We ran r²SCAN on tetragonal ordered Mg0.5Hg0.5S [P-4m2] (-1% [100] uniaxial strain) (remark: without LO-TO splitting) and found that its highest Γ-point phonon frequency is 350 cm-1.
We ran PBEsol on rhombohedral Sn2Au2InPd [R3m] and found that its atomic volume is 22.1 Å³ per atom.
We ran r²SCAN on rhombohedral Nb2WV2 [R-3m] and found that its bulk resistivity at room temperature is 27.9 μΩ·cm.
We ran PET-OMat-S (machine-learned potential) on rhombohedral AcCsSeTe [R3m] and found that its C44 is 13.71 GPa, its ν_H is 0.261, its v_L (polycrystal) is 2.804 km/s, its transverse wave speed c_T in a polycrystalline solid is 1.595 km/s and its Debye temperature derived from elastic moduli is 150.7 K.
As measured, AlAs (F-43m) has a volume of 22.67 Å³/atom (diffraction). When AlAs is calculated with GFN1-xTB (tight binding), the atomic volume is 21.7 Å³ per atom.
We ran PBEsol on SrAl2S2Se2 [Cccm] and found that its atomic volume is 24.5 Å³ per atom.
We ran MACE-MPA-0 (machine-learned potential) on rhombohedral MgCaPH [R-3m] ((11-20)-plane biaxial strain: +2%) and found that its E_strained − E_unstrained is 4.081 meV/atom and its average in-plane stress (tensile positive) is 1.688 GPa.
Measurements on unstrained InAgS2 (chalcopyrite, I-42d) find a band gap of 1.87 eV (direct). We ran PBEsol on chalcopyrite InAgS2 (+1% [100] uniaxial strain) and found that its calculated direct gap E_g,dir is 0.251 eV.
We ran r²SCAN on CuAu-I-type PdMn ((001)-plane biaxial strain: -0.5%) and found that its net magnetization is 0.00 μ_B/atom.
We ran r2SCAN-L on monoclinic Sn4Ni3 [C2/m] and found that its density of states within about 0.2 eV of the Fermi energy is 0.419 states/eV per atom.
We ran SCAN0 on trigonal ordered Hg0.375Zn0.625S0.625Se0.375 [P3m1] ((0001)-plane biaxial strain: -2.4%) and found that its calculated E_gap is 1.21 eV.
We ran PBE0-1/3 on CdGa2SnAs4 [I-42m] and found that its calculated direct gap E_g,dir is 1.715 eV.
Measurements on Si3N4 (P63/m) at ambient pressure find a volume of 10.40 Å³/atom (295 K, diffraction). We ran PBEsol on β-Si3N4 [P63/m] (at 9 GPa) and found that its atomic volume is 10.1 Å³ per atom.
We ran PET-MAD-S 1.6 (machine-learned potential) on CaLa2GeN [P4/mmm] (remark: without LO-TO splitting) and found that its highest Γ-point phonon frequency is 355 cm-1.
When trigonal Sr3As2 [P-3m1] is calculated with PBEsol, the atomic volume is 31.6 Å³ per atom.
We ran PET-OMat-S (machine-learned potential) on VPd2Ni2 [C2/m] and found that its lowest zone-centre optic mode frequency (negative when imaginary) is 149.8 cm-1.